crystal	space group	case	method	remark	result	measured
SnBiSbTe₄	-	atomically thin sheet	PBE+D3	doubtful	electron affinity 4.17 eV	-
rh-diindium trioxide	-	-	r²SCAN	-	lattice constant a 5.519 Å; lattice constant c 14.59 Å	a = 5.49, c = 14.52 Å (corundum type)
Fe2Co	Fmmm	(010) surface, 9.9 Å film	PBEsol	-	net magnetic moment 2.30 μB/atom	-
ordered Hf₀.₅Ti₀.₅TeSe	-	atomically thin sheet	PBE	-	work function 4.98 eV	-
ordered AlP₀.₇₅Sb₀.₂₅	R3m	zinc atom occupying an aluminum lattice site (ZnAl) (site 4 of 4), 1-in-16 replacement	optB88-vdW	-	density of states within about 0.4 eV of the Fermi level 0.071 states/eV per atom	-
BiSbTe₃	-	neutral antimony on the tellurium site (SbTe) (next to 3 Bi and 3 Sb) in a sheet, 20 atoms/cell	PBE	-	work function 4.93 eV	-
BiSb₃(11-20) surface	R3m	8.7 Å thick film	PBEsol	-	surface energy 0.40 J/m2	-
In₂AlAs₂Sb(11-20) surface	P3m1	8.7 Å thick film	PBEsol	-	computed smallest direct gap 0.950 eV	-
α-quartz silicon(IV) oxide(0001) surface	P3₁21	11.0 Å thick film	r²SCAN+rVV10	doubtful: it includes the strain energy of another functional's geometry	surface energy 2.59 J/m2	SiO2 (quartz, P3121): mean surface energy 0.78 J/m² (powder)
Al₇P₃Sb₃As	P1	-	PBE	-	density 3.454 g/cm³; mean distance to the nearest neighbour 2.464 Å; lattice constant a 5.844 Å; lattice constant b 7.130 Å; lattice constant c 9.231 Å; mean distance from As to its 4 nearest neighbours 2.495 Å	-
elemental ruthenium (Ru)	-	slab model of the (10-10) surface, ca. 7 Å thick	PBE	-	work function 4.80 eV	-
yttrium trichloride (YCl₃)	C2/m	atomically thin sheet, number of layers: 2	PBE	-	electron affinity 3.46 eV	-
In3GaN2As2	Pm	-	SevenNet-l3i5 (machine-learned potential)	-	shear modulus (Hill average) 18.49 GPa; Young's modulus (Hill average) 50.70 GPa; highest zone-centre vibration of the computed cell 439.4 cm⁻¹; energy of mixing from In2NAs and Ga2NAs in the Pmn21 structure 30.61 meV/atom; Poisson's ratio (Hill average) 0.371; Vickers hardness (empirical estimate) 2.793 GPa	-
α-dialuminum trisulfide	-	neutral oxygen at an interstitial site (Oᵢ), in the aluminum-rich limit, using a cell of 30 atoms	PBE+D3	doubtful: it includes the strain energy of another functional's geometry	formation energy -1.53 eV	-
carbon (C)	Fd-3m	(1 1 0) slab, slab thickness 5.1 Å, H-passivated	rSCAN	doubtful: it includes the strain energy of another functional's geometry	surface energy relative to the bulk and H2 molecules -0.900 J/m²	-
beta-Si3N4	P63/m	(0001) surface, 5.8 Å film	PBE	-	electron affinity 3.82 eV	Si3N4 (amorphous): electron affinity 2 eV
AlGa₅Se₆	-	neutral gallium vacancy (VGa) (site 3 of 3) in a sheet, 36 atoms/cell	PBE	-	height between the outermost atoms 5.124 Å; mean outward shift of the defect site's first shell of neighbours -0.677 Å; largest shift of a host atom 2.261 Å	-
YCI	-	nitrogen atom occupying a carbon lattice site (NC) in a sheet, doped with 25% nitrogen	WC	doubtful	work function 4.27 eV	-
CoPdNi(1 1 0) surface	I4mm	5.5 Å thick film	PBE	-	work function 4.55 eV	-
ordered In₀.₅Ga₀.₅As(1 0 0) surface	C2	14.8 Å thick film	PBE	-	surface energy 0.49 J/m2	-
LiP₅	Pna2₁	-	PBE	-	lattice constant a 10.52 Å; lattice constant b 6.701 Å; lattice constant c 6.624 Å; density 2.301 g/cm³; mean distance to the nearest neighbour 2.267 Å; shortest distance between two atoms 2.195 Å	a = 10.439, b = 6.584, c = 6.545 Å (diffraction, on the paper's own axes)
ordered Zr₀.₅Ti₀.₅Ge₀.₅Si₁.₅(1 0 0) surface	C2	8.6 Å thick film	LDA	-	work function 4.30 eV	-
barium metatitanate (BaTiO₃)	C222₁	neutral oxygen vacancy (VO) (site 4 of 5), vs. pure elements, 30 atoms/cell	PBEsol	-	formation energy 5.48 eV	-
ordered Mg₀.₂Zn₀.₈S(11-20) surface	R3m	3.9 Å thick film	PBE	-	ionization energy 6.25 eV	-